With r2SCAN+D4, we obtain for V2Pt3 (C2/m) a largest local moment of 1.53 μ_B, a volume magnetization μ_0M of 0.00 T and an unsigned degree of spin polarisation at E_F of 0.0 %.
Calculations on murdochite-type Ni6MnO8 (Fm-3m) with PBEsol+DMFT at 600 K, paramagnetic yield a maximum DMFT instantaneous local moment √⟨m_z²⟩ of 3.12 μ_B, a DMFT long-time local moment along one axis in the paramagnetic state, maximum over sites of 3.0 μ_B and a DMFT band gap in the paramagnetic phase of 3.1 eV.
With DFT-HSE06, we obtain for AgAuBr3Cl (Cc) a calculated smallest direct gap of 1.78 eV.
With r2SCAN+rVV10, we obtain for SrLuCuCoO5 (P4mm) a ρ of 7.28 g cm⁻³, a decomposition energy (negative if stable) of 45 meV atom⁻¹ and a cohesive energy per atom of 5.65 eV atom⁻¹.
With DFT-r2SCAN, we obtain for Dy2SiTe (P6_3/mmc) a ρ of 7.25 g cm⁻³, a decomposition energy (negative if stable) of 15 meV atom⁻¹ and a density of states at the Fermi energy of 0.12 per eV per atom.
With DFT-r2SCAN, we obtain for CaCd2In2P4 (P-3m1) an atomic volume of 24.5 Å^3/atom.
When K2MnSe2 (Ibam) is measured, the volume is 30.44 Å³/atom (diffraction). With DFT-r2SCAN, we obtain for K2MnSe2 (Ibam) an atomic volume of 30.1 Å^3/atom.
Calculations on SrPdGe2As (I4mm) with DFT-r2SCAN yield a ρ of 6.58 g cm⁻³, a decomposition energy (negative if stable) of 83 meV atom⁻¹, a cohesive energy per atom of 3.92 eV atom⁻¹ and a density of states at the Fermi energy of 0.19 per eV per atom.
With DFT-r2SCAN, we obtain for La3Co2Os6B6 (Fmmm) a ρ of 12.47 g cm⁻³, a decomposition energy (negative if stable) of 122 meV atom⁻¹, a cohesive energy per atom of 6.64 eV atom⁻¹ and a density of states at the Fermi energy of 0.57 per eV per atom.
Calculations on ThOF2 (P63/mmc) with DFT-r2SCAN yield a calculated energy band gap of 5.60 eV.
Calculations on RbCoAlAs2 (P4_2/mmc) with r2SCAN+rVV10 yield a net magnetization of 0.00 Bohr magnetons per atom.
With DFT-r2SCAN, we obtain for SiONH (Pna2_1) an atomic volume of 10.9 Å^3/atom.
With r2SCAN+U, we obtain for Sr4MnO5 (R3m) a largest local moment of 4.37 μ_B, a volume magnetization μ_0M of 0.00 T and an energy advantage of parallel spin alignment over the best alternative arrangement of -53 meV per magnetic atom.
Calculations on YUO4 (I4_1/amd) with DFT-r2SCAN yield an atomic volume of 12.6 Å^3/atom.
With r2SCAN+U, we obtain for FeCr2Cl6 (Pnnm) a net magnetization of 0.44 Bohr magnetons per atom.
With DFT-r2SCAN, we obtain for ScRe3OsSi2 (Amm2) a calculated energy band gap of 0.00 eV.
With r2SCAN+U, we obtain for NaMnF3 (sodium trifluoromanganate) (R3m) a largest local moment of 4.05 μ_B, a volume magnetization μ_0M of 0.00 T and an energy advantage of parallel spin alignment over the best alternative arrangement of -20 meV per magnetic atom.
With DFT-r2SCAN, we obtain for Eu3Cu2Zn2P4 (P-3m1) a net magnetization of 1.91 Bohr magnetons per atom.
Calculations on CsInAl2O4 (C2) with a learned potential, which relaxed it where DFT didn't yield an equilibrium volume predicted by a machine-learned interatomic potential of 16.17 Å^3/atom, a formation energy (MLIP relaxation, no DFT) of -2.657 eV atom⁻¹ and an energy above hull (E_hull) from relaxation with only a machine learning interatomic potential of 91 meV atom⁻¹.
Calculations on CuFeF5 (P-1) with DFT-PBE yield an atomic volume of 13.0 Å^3/atom.
Calculations on VCrBe4 (F-43m) with DFT-r2SCAN yield a calculated energy band gap of 0.00 eV.
Calculations on Ga2GeSe (P-4m2) with DFT-r2SCAN yield an atomic volume of 23.8 Å^3/atom.
Calculations on Al2CrTe4 (I4/m) with DFT-HSE06 yield a calculated smallest direct gap of 2.41 eV.
With DFT-PBEsol, we obtain for CaThF6 (Pmma) an atomic volume of 12.4 Å^3/atom.